Computed values

| Formula | Space group | System | experiment | Functional | Remark | Result |
|---|---|---|---|---|---|---|
| Cd₃HgS₂Se₂ | Pmm2, orthorhombic | - | - | HSE | - | lattice constant a 4.262 Å; lattice constant b 8.518 Å; c-axis length 6.019 Å; crystal density 5.775 g/cc; mean nearest-neighbor separation 2.586 Å; average bond length from Cd to its 4 closest atoms 2.605 Å |
| Cl₄K₃Rb | Cmmm, orthorhombic | - | K0.75Rb0.25Cl (alloy, rock salt, Fm-3m): density 2.218 g/cm³ (300 K, X-ray density) | r²SCAN | - | lattice constant a 9.026 Å; lattice constant b 12.76 Å; c-axis length 4.506 Å; crystal density 2.206 g/cc; mean nearest-neighbor separation 3.161 Å |
| BeTe₂Zn | R3m, rhombohedral | biaxially strained by +1.5% in the (0001) plane | - | r²SCAN | - | lattice constant a 4.228 Å; c-axis length 20.31 Å; crystal density 5.221 g/cc; mean nearest-neighbor separation 2.515 Å; shortest Te–neighbor distance in the first coordination shell 2.444 Å; maximum distance from Te to its first-shell neighbors 2.637 Å |
| OTiY | P4/nmm, tetragonal | - | - | r²SCAN | - | lattice constant a 3.414 Å; c-axis length 7.924 Å; crystal density 5.494 g/cc; mean nearest-neighbor separation 2.346 Å |
| AlB2-type B₂Ta | - | - | a = 3.09, c = 3.28 Å (C32), density 12.6 g/cm³ (AlB2 type, X-ray) | r²SCAN | - | lattice constant a 3.088 Å; c-axis length 3.311 Å; crystal density 12.30 g/cc; mean nearest-neighbor separation 1.999 Å; shortest Ta–neighbor distance in the first coordination shell 2.433 Å; maximum distance from Ta to its first-shell neighbors 2.433 Å |
| RhV | Cmmm, orthorhombic | -0.8% strain applied along the [001] axis | - | r²SCAN | - | lattice constant a 5.748 Å; lattice constant b 6.706 Å; c-axis length 2.766 Å; crystal density 9.585 g/cc; mean nearest-neighbor separation 2.483 Å; shortest V–neighbor distance in the first coordination shell 2.338 Å |
| Ga2Al2As3Sb | C2 | -3% biaxial strain in the (001) plane | - | HSE | - | lattice constant a 12.57 Å; lattice constant b 5.628 Å; c-axis length 5.904 Å; crystal density 4.777 g/cc; mean nearest-neighbor separation 2.450 Å; shortest Sb–neighbor distance in the first coordination shell 2.575 Å |
| Cd₂MgSSe₂ | Cmc2₁, orthorhombic | - | - | HSE | - | lattice constant a 12.75 Å; lattice constant b 7.330 Å; c-axis length 6.882 Å; crystal density 4.536 g/cc; mean nearest-neighbor separation 2.530 Å; average bond length from Cd to its 4 closest atoms 2.632 Å |
| In2Al2N3Sb | Pm | +3% biaxial strain in the (100) plane | - | r²SCAN | - | lattice constant a 5.779 Å; lattice constant b 3.614 Å; c-axis length 6.636 Å; crystal density 5.361 g/cc; mean nearest-neighbor separation 2.057 Å; shortest N–neighbor distance in the first coordination shell 1.855 Å |
| AlCNSi | P3m1, trigonal | - | - | r²SCAN | - | lattice constant a 3.089 Å; c-axis length 5.020 Å; crystal density 3.245 g/cc; mean nearest-neighbor separation 1.846 Å; shortest Al–neighbor distance in the first coordination shell 1.898 Å; maximum distance from Al to its first-shell neighbors 2.002 Å |
| AlAsIn₂Sb₂ | Imm2, orthorhombic | - | - | HSE | - | lattice constant a 4.412 Å; lattice constant b 4.441 Å; c-axis length 18.80 Å; crystal density 5.186 g/cc; mean nearest-neighbor separation 2.673 Å; average bond length from As to its 4 closest atoms 2.616 Å |
| S₃SeVW | P3m1, trigonal | - | - | r2SCAN+D3(BJ) | - | lattice constant a 3.205 Å; c-axis length 12.33 Å; crystal density 6.208 g/cc; mean nearest-neighbor separation 2.401 Å; shortest V–neighbor distance in the first coordination shell 2.360 Å; maximum distance from V to its first-shell neighbors 2.363 Å |
| Au₂Nb₅Ta₃ | Amm2, orthorhombic | pressurized to 2 GPa | - | r²SCAN | - | lattice constant a 3.457 Å; lattice constant b 4.415 Å; c-axis length 23.08 Å; crystal density 13.21 g/cc; mean nearest-neighbor separation 2.804 Å; shortest Nb–neighbor distance in the first coordination shell 2.804 Å |
| Hf₂N₂S | Immm, orthorhombic | - | - | GGA-PBEsol | - | lattice constant a 3.491 Å; lattice constant b 4.123 Å; c-axis length 11.37 Å; crystal density 8.459 g/cc; mean nearest-neighbor separation 2.221 Å; shortest Hf–neighbor distance in the first coordination shell 2.117 Å |
| AlInN₂ | P3m1, trigonal | -1.5% strain applied along the [0001] axis | - | r²SCAN | - | lattice constant a 3.330 Å; c-axis length 10.71 Å; crystal density 5.484 g/cc; mean nearest-neighbor separation 1.963 Å; shortest In–neighbor distance in the first coordination shell 2.087 Å; maximum distance from In to its first-shell neighbors 2.182 Å |
| rock-salt CaTe | Fm-3m | - | a = 6.345 Å (rocksalt), density 4.33 g/cm³ (B1) | r²SCAN | - | lattice constant a 6.389 Å; crystal density 4.270 g/cc; mean nearest-neighbor separation 3.195 Å; shortest Te–neighbor distance in the first coordination shell 3.195 Å; maximum distance from Te to its first-shell neighbors 3.195 Å |
| AuCuRb₂Se₂ | C2/m, monoclinic | -1% strain applied along the [100] axis | - | r²SCAN | - | lattice constant a 15.13 Å; lattice constant b 5.146 Å; c-axis length 5.274 Å; crystal density 4.767 g/cc; mean nearest-neighbor separation 2.692 Å; shortest Au–neighbor distance in the first coordination shell 2.462 Å |
| GaN₃Sc₂ | P3̄m1, trigonal | biaxially strained by -1% in the (0001) plane | - | r²SCAN | - | lattice constant a 3.112 Å; c-axis length 7.590 Å; crystal density 5.261 g/cc; mean nearest-neighbor separation 2.185 Å; shortest N–neighbor distance in the first coordination shell 2.152 Å; maximum distance from N to its first-shell neighbors 2.229 Å |
| Cs2TlCl3 | Immm | - | - | HSE | - | lattice constant a 4.836 Å; lattice constant b 6.888 Å; c-axis length 14.56 Å; crystal density 3.948 g/cc; mean nearest-neighbor separation 3.366 Å; shortest Cs–neighbor distance in the first coordination shell 3.435 Å |
| trigonal BaSi₂ | P3̄m1, trigonal | biaxially strained by -1.5% in the (0001) plane | BaSi2 (high-pressure form, EuGe2 type, P-3m1): density 4.26 g/cm³; unstrained BaSi2 (P-3m1): a = 4.047, c = 5.33 Å (experimental value quoted from Evers) | r²SCAN | - | lattice constant a 3.996 Å; c-axis length 5.432 Å; crystal density 4.279 g/cc; mean nearest-neighbor separation 2.709 Å; shortest Ba–neighbor distance in the first coordination shell 3.304 Å; maximum distance from Ba to its first-shell neighbors 3.304 Å |
| Au₃In | Pmmn, orthorhombic | - | a = 4.746, b = 5.864, c = 5.168 Å (diffraction, on the paper's own axes) | r²SCAN | doubtful: the k-mesh, or the interpolation on it, may be too coarse | lattice constant a 4.693 Å; lattice constant b 6.021 Å; c-axis length 5.211 Å; mean nearest-neighbor separation 2.912 Å; shortest Au–neighbor distance in the first coordination shell 2.911 Å; maximum distance from Au to its first-shell neighbors 3.035 Å |
| Mg2TiZn6 | P6/mmm | - | - | r²SCAN | - | lattice constant a 7.529 Å; c-axis length 2.883 Å; crystal density 5.733 g/cc; mean nearest-neighbor separation 2.615 Å |
| wurtzite InN | P6₃mc, hexagonal | +3% strain applied along the [11̄00] axis | unstrained InN (P63mc): density 7 g/cm³; unstrained InN (wurtzite, P63mc): a = 3.545, c = 5.703 Å | r²SCAN | - | lattice constant a 3.622 Å; c-axis length 5.684 Å; crystal density 6.765 g/cc; mean nearest-neighbor separation 2.172 Å; shortest N–neighbor distance in the first coordination shell 2.172 Å; maximum distance from N to its first-shell neighbors 2.180 Å |
| BaO₆Ta₂ | P3̄1m, trigonal | biaxially strained by +1.5% in the (112̄0) plane | unstrained BaO6Ta2 (hexagonal, P6/mmm): density 7.65 g/cm³ (experimental density) | r²SCAN | - | lattice constant a 5.395 Å; c-axis length 5.767 Å; crystal density 6.895 g/cc; mean nearest-neighbor separation 2.071 Å; shortest Ta–neighbor distance in the first coordination shell 1.982 Å; maximum distance from Ta to its first-shell neighbors 1.995 Å |